## monoclinic NbSeBr₂ in C2
r2SCAN+D3(BJ) results
E_form: -1.03 eV per atom

## Cd6Ag2Ga in P-3m1
DFT-PBEsol results
E_form: 0.04 eV per atom

## rhombohedral Sc₄IrAg₂Zn in R3̄m
PET-OMAD-S (machine-learned potential) results
E_form: -0.53 eV per atom

## SrTaBiO6 in P312
DFT (r2SCAN) results
E_form: -2.36 eV per atom

## trigonal Sm₂O₂Se in P3̄m1
DFT-PBEsol results
E_form: -2.80 eV per atom

## cubic V₂Pt₆B in Fm3̄m
GAM results
E_form: -0.30 eV per atom

## trigonal sodium aluminum tungstate in P3̄m1
DFT-PBEsol results
E_form: -2.35 eV per atom

## A15 Nb₃Pt
TPSS results
E_form: -0.37 eV per atom

## tetragonal Sc₂Rh₄ZnAl in P4/mmm
DFT-PBEsol results
E_form: -0.93 eV per atom

## tetragonal Cs₃Ag₂Cl₃IBr in I4̄m2
hybrid DFT (HSE06) results
E_form: -1.41 eV per atom

## Sc2S2Se in R3m
PET-OMAD-S+D3(BJ) (machine-learned potential) results
E_form: -1.92 eV per atom

## orthorhombic MnCo₂Ni₅ in Cmmm
SCAN results
remark: doubtful: it includes the strain energy of another functional's geometry
E_form: -0.06 eV per atom

## Ru3GaGe2 in P6/mmm
MACE-MPA-0 (machine-learned potential) results
E_form: -0.07 eV per atom

## rhombohedral AlIn₃Ge₄O₁₄ in R3̄m
MACE-MPA-0 (machine-learned potential) results
E_form: -1.85 eV per atom

## Hf6AlGaN2 in Amm2
SevenNet-0 (machine-learned potential) results
E_form: -1.02 eV per atom

## hexagonal NbVPd₆ in P6̄m2
DFT (LDA) results
remark: doubtful: it includes the strain energy of another functional's geometry
E_form: -0.35 eV per atom

## monoclinic SrPdAl₂ in P2₁/m
OFR2 results
remark: doubtful: it includes the strain energy of another functional's geometry
E_form: -0.64 eV per atom

## monoclinic RuNi₇Si₈ in Cm
DFT (LDA) results
remark: doubtful: it includes the strain energy of another functional's geometry
E_form: -0.59 eV per atom

## trigonal BaSrZn₆In in P3̄m1, ordered P3̄m1 structure with 100% unlike-atom pairs
r2SCAN+SOC results
remark: doubtful: it includes the strain energy of another functional's geometry
E_form: -0.22 eV per atom

## rhombohedral WNb in R3̄m
SCAN results
remark: doubtful: it includes the strain energy of another functional's geometry
E_form: 0.45 eV per atom

## trigonal NiHf in P31m
r2SCAN+rVV10 results
remark: doubtful: it includes the strain energy of another functional's geometry
E_form: -0.41 eV per atom
experiment: NiHf (Cmcm): formation enthalpy -96.6 kJ/mol (298 K, direct synthesis calorimetry)

## Co8Ru in I4/mmm
DFT-PBEsol results
E_form: 0.10 eV per atom

## PdGa2Br4Cl2 in I4/mmm
DFT (r2SCAN) results
E_form: -0.56 eV per atom

## cubic TlPtF₃ in Pm3̄m
TM results
E_form: -1.21 eV per atom